{"formula": "monoclinic ordered Cs0.5K0.5HS", "sg": "Pm", "case": "-2% biaxial strain in the (100) plane", "xc": "HSE06", "calculated energy band gap [eV]": 4.1}
{"formula": "trigonal Sr2SCl2", "sg": "P-3m1", "case": "on the lattice of Ca2SCl2", "xc": "HSE06+D3", "calculated energy band gap [eV]": 4.5}
{"formula": "monoclinic BaAg2SiS2Te2", "sg": "C2", "case": "+1.6% biaxial strain in the (001) plane", "xc": "HSE06", "calculated energy band gap [eV]": 1.8}
{"formula": "Cs2Na2HgP2", "sg": "R-3m", "xc": "LDA (VWN)", "calculated energy band gap [eV]": 0.7}
{"formula": "V2Ag3Au5", "sg": "Amm2", "xc": "AM05", "calculated energy band gap [eV]": 0.0}
{"formula": "tetragonal LaNiAl3", "sg": "I-4m2", "xc": "rMS-RPBEl", "calculated energy band gap [eV]": 0.0}
{"formula": "trigonal ordered Mg0.375Cd0.125Zn0.5Se", "sg": "P3m1", "case": "on the lattice of Mg3CdZn4S8", "xc": "PBEsol+D3", "calculated energy band gap [eV]": 1.5}
{"formula": "Cs3InCl6", "sg": "R-3", "xc": "vdW-DF3-opt1", "calculated energy band gap [eV]": 3.7}
{"formula": "Ti3AlC", "sg": "Pm-3m", "xc": "HSE06", "calculated energy band gap [eV]": 0.0}
{"formula": "wolframite-type ScTaO4", "case": "+1% uniaxial strain along [100]", "xc": "TASK", "calculated energy band gap [eV]": 5.2}
{"formula": "TiMo3", "sg": "Cmcm", "xc": "r2SCAN", "calculated energy band gap [eV]": 0.0}
{"formula": "orthorhombic ordered YAs0.75Sb0.25", "sg": "Cmmm", "case": "on the lattice of Sc4As3Sb", "xc": "HSE06", "calculated energy band gap [eV]": 0.0}
{"formula": "Al2Te3", "sg": "Cc", "case": "at 0.5 GPa", "xc": "M11-L", "calculated energy band gap [eV]": 2.0, "lab value": "Al2Te3 (hexagonal, P63mc) at ambient pressure: band gap = 2.3 eV"}
{"formula": "fergusonite LaNbO4", "sg": "C2/c", "case": "+2.4% biaxial strain in the (001) plane", "xc": "DD-PBE0", "calculated energy band gap [eV]": 6.4, "lab value": "unstrained LaNbO4 (monoclinic fergusonite, C2/c): band gap = 4.35 eV (powder, UV-vis diffuse reflectance)"}
{"formula": "orthorhombic CsAlSeS", "sg": "Ama2", "case": "+1% uniaxial strain along [001], other dimensions held", "xc": "r2SCAN", "calculated energy band gap [eV]": 3.5}
{"formula": "trigonal Al3NPAs", "sg": "P3m1", "case": "-0.5% biaxial strain in the (11-20) plane", "xc": "HSE12", "calculated energy band gap [eV]": 0.5}